DFT results

Compound  Symmetry  System  Theory  Remark  Result  experiment
SnHgS  P21/m, #11  (010) facet, 11.9-Å-thick slab  HSEsol  -  theoretical band gap 0.22 eV  -
OsAcRb2O6  Fm-3m, #225  -  DFT (r2SCAN)  -  E_f -2.04 eV/atom  -
AgFeKF6  C2, #5  -  DFT-PBEsol  -  Hill-averaged shear modulus G_H 10.27 GPa; E_Hill 27.05 GPa; highest spin magnetic moment among all atomic sites 3.511 μB; Poisson's ratio ν_H in the Hill approximation 0.317; polycrystalline longitudinal sound velocity 3.321 km/s; S-wave velocity of the polycrystalline material 1.718 km/s  -
Fe2USi2  I4/mmm, #139  -  DFT-PBEsol  -  length of lattice vector a 3.904 Å; unit-cell parameter c 9.152 Å; density 9.666 g/cm^3; mean nearest-neighbor separation 2.393 Å; minimum distance between any two atoms 2.239 Å  a = 3.945 Å
FeCrCoO4  Imma, #74  -  PBEsol+DMFT  not the ground state  maximum PM-phase persistent d-shell moment 4.749 μB; maximum short-time (τ = 0) d-shell moment 4.773 μB  -
Ga2RuSc6  P-62m, #189  (10-10) facet, 19.8-Å-thick slab  DFT-PBEsol  -  surface formation energy 1.39 J/m2  -
GaNiFeMn  F-43m, #216  (110) facet, 6.0-Å-thick slab  hybrid DFT (HSE06)  doubtful: it includes the strain energy of another functional's geometry  surface formation energy 1.00 J/m2  -
PbKF2Br  C2/c, #15  -  AM05  -  theoretical widest gap in the density of states around E_F 4.053 eV; theoretical gap between the highest occupied and lowest unoccupied levels 4.053 eV  -
Cu2Ni3Ru2  R-3m, #166  (11-20) facet, 3.9-Å-thick slab  DFT-PBEsol  -  density of states within about 0.2 eV of the Fermi energy 1.448 states/eV per atom; spin polarization near E_F -44.33 %; highest spin magnetic moment among all atomic sites 0.802 μB  -
CoTeO3  Pnma, #62  (100) facet, 12.0-Å-thick slab  r2SCAN+rVV10  not the ground state  net spin moment 0.60 μB per atom  -
CrSnO2  P63/mmc  Bi substituting for Sn, 1 in 8  DFT (LDA)  doubtful: it includes the strain energy of another functional's geometry  substitution energy 0.76 eV  -
Ta3VN4  P-6m2  neutral V vacancy, 32-atom cell  DFT (r2SCAN)  doubtful: the moment doesn't fit the electron count, so bands are partly filled on this k-mesh  net spin magnetisation per cell 1.266 μB; highest spin magnetic moment among all atomic sites 0.559 μB  -
Cr3Se8  R-3, #148  V_Cr (q = 0), 33-site supercell, μ_Se at the Se-rich limit  SevenNet-0 (machine-learned potential)  -  formation energy E_f 0.19 eV  -
AgLiTl2IBrCl2  Pmm2, #25  -  hybrid DFT (HSE06)  -  E_f -1.03 eV/atom  -
NiRuY2  Fm-3m, #225  V_Ni (q = 0), 32-atom supercell  DFT-PBEsol  -  density of states within about 0.4 eV of the Fermi energy 0.558 states/eV per atom  -
8H-SiC  -  Fe_Si (site 1 of 4), x_Fe = 12.5%  PBEsol+DMFT  -  maximum PM-phase persistent d-shell moment 0.401 μB; maximum short-time (τ = 0) d-shell moment 1.760 μB  -
Mo8Ta  I4/mmm, #139  -  SevenNet-0 (machine-learned potential)  -  bulk modulus 236 GPa  -
SnTeS4  Pmn21  Bi substituting for Te, 1 in 4  rVV10  doubtful  net spin magnetisation per cell 0.434 μB; highest spin magnetic moment among all atomic sites 0.061 μB  -
Ge6STe5  Pm, #6  V_Ge (q = 0) (site 3 of 6), 24-atom supercell  DFT (r2SCAN)  -  theoretical widest gap in the density of states around E_F 0.283 eV; theoretical gap between the highest occupied and lowest unoccupied levels 0.000 eV  -
Sn2PtFeNb2  Fdd2, #43  Tl_Sn, 1 out of 8  TASK  -  highest spin magnetic moment among all atomic sites 1.963 μB  -
Pd4Zr3Ge2Si2  C2/m, #12  -  DFT (r2SCAN)  -  length of lattice vector a 7.911 Å; cell length b 13.32 Å; unit-cell parameter c 4.002 Å  -
ZrHf2Al4C6  R-3m, #166  Sn_Al (site 1 of 2), 1 out of 16  r2SCAN+SOC  -  density of states within about 0.4 eV of the Fermi energy 0.112 states/eV per atom  -
Ag4TeSeS6  P1, #1  -  hybrid DFT (HSE06)  -  density 4.829 g/cm^3; mean nearest-neighbor separation 2.361 Å; length of lattice vector a 6.651 Å; cell length b 6.697 Å; unit-cell parameter c 7.984 Å; average distance from Te to its 3 nearest neighbors 2.353 Å  -
MoSeTe  P63mc, #186  two-dimensional crystal, layer count 1  vdW-DF3-opt1  doubtful  ionization potential (IP) 5.69 eV  -